Computed values

## orthorhombic GeSe in Pmn2₁
rVV10 results
remark: without LO-TO splitting
maximum zone-center phonon frequency (no LO-TO splitting): 160 cm-1
lab value: GeSe (gamma, hexagonal layered, P63mc): highest zone-centre phonon = 269 cm⁻¹ (Raman spectroscopy)

## cubic Ba₂GaNbO₆ in Fm3̄m, (111) biaxial strain, ε = -3%
DFT-PBEsol results
energy relative to the unstrained structure: 27.19 meV atom⁻¹
average of the two in-plane principal stresses (tension taken as positive): -11.72 GPa

## rhombohedral Ba₃Sb₂O₈ in R3̄m
DFT (LDA) results
remark: doubtful: it includes the strain energy of another functional's geometry
formation energy: -2.41 eV per atom

## cubic CaYIr₄ in F4̄3m
N12-SX results
density of states within about 0.2 eV of the Fermi energy: 0.626 states/eV per atom

## rhombohedral MgPb₃SnS₅ in R3m, uniaxial strain ∥ [0001]: -1.2%
PET-OMAD-S (machine-learned potential) results
remark: without LO-TO splitting
maximum zone-center phonon frequency (no LO-TO splitting): 280 cm-1

## tetragonal Pb₄CdS₅ in I4/m
DFT-PBEsol results
effective mass of electrons: 0.20 m₀

## trigonal Ta₂WSiC₄ in P3m1
DFT-PBEsol results
formation energy: 0.19 eV per atom

## orthorhombic Sn₂Si₂CGe₃ in Amm2, ε = -4.5% along [001], all other strain components zero
DFT-PBEsol results
remark: doubtful: the k-mesh, or the interpolation on it, may be too coarse
density of states within about 0.2 eV of the Fermi energy: 0.151 states/eV per atom

## rhombohedral Au₃InSnBi in R3, shear strain of +1.8% between the [112̄0] and [11̄00] directions
PET-OMAD-S (machine-learned potential) results
remark: without LO-TO splitting
maximum zone-center phonon frequency (no LO-TO splitting): 154 cm-1

## cubic CrRu in Pm3̄m
PBEsol+DMFT results
largest paramagnetic-state d-shell local moment at long times: 1.457 μ_B
largest instantaneous d-shell moment m_inst: 2.475 μ_B
mass enhancement m*/m: 2.266

## L12 TaRh3 in Pm-3m, +4.5% shear strain between [110] and [001]
DFT-r2SCAN results
density of states within about 0.2 eV of the Fermi energy: 0.494 states/eV per atom
mean Fermi speed: 5.547 10⁵ m/s
energy relative to the unstrained structure: 18.81 meV atom⁻¹
tangential stress: 9.241 GPa

## rocksalt CdO
optB86b-vdW+U results
density of states within about 0.4 eV of the Fermi energy: 0.282 states/eV per atom

## monoclinic PbGe₂Br₆ in C2/m
rVV10 results
atomic volume: 32.1 Å3/atom

## rhombohedral Hg₂SeTe in R3m
DFT (LDA) results
density of states within about 0.2 eV of the Fermi energy: 0.462 states/eV per atom
mean Fermi speed: 5.338 10⁵ m/s

## monoclinic Cd₂Zr₃O₈ in C2/m, uniaxial strain ∥ [001]: -1.6%
DFT-r2SCAN results
maximum first-shell O–neighbour separation r_max: 2.369 Å
average strain perpendicular to the loading direction: 0.496 %

## tetragonal BaCaSn in P4/nmm
DFT-PBEsol results
elastic constant C44: 13.54 GPa
Poisson's ratio (Hill): 0.261
polycrystalline longitudinal sound velocity: 3.397 km/s
polycrystalline transverse sound velocity: 1.932 km/s
θD from elastic constants: 191.4 K
hole effective mass mh* harmonically averaged over directions: 0.286 m₀

## cubic ZrFe₄Au in F4̄3m
EAM (force field) results
remark: without LO-TO splitting
maximum zone-center phonon frequency (no LO-TO splitting): 415 cm-1

## cubic Ca₈N₄Se in F4̄3m
WC results
calculated band-gap energy: 0.73 eV

## cubic W₃Mo in Pm3̄n
DFT-PBEsol results
formation energy: 0.11 eV per atom

## TaMo4 in I4/m, +3.6% biaxial strain in the (001) plane
DFT-HSE06 results
atomic volume: 16.7 Å3/atom

## SrNiSi in P4/nmm, +1% biaxial strain in the (001) plane
DFT-r2SCAN results
atomic volume: 23.8 Å3/atom

## tetragonal Zn₂PBr in I4̄2d
optPBE-vdW results
calculated minimum direct band gap: 1.689 eV

## monoclinic Sc₂S₂O₆ClF in Pm
DFT-PBEsol results
remark: without LO-TO splitting
maximum zone-center phonon frequency (no LO-TO splitting): 1023 cm-1

## rhombohedral CaMgPt₂O₆ in R3
DFT-r2SCAN results
hole effective mass mh* harmonically averaged over directions: 1.974 m₀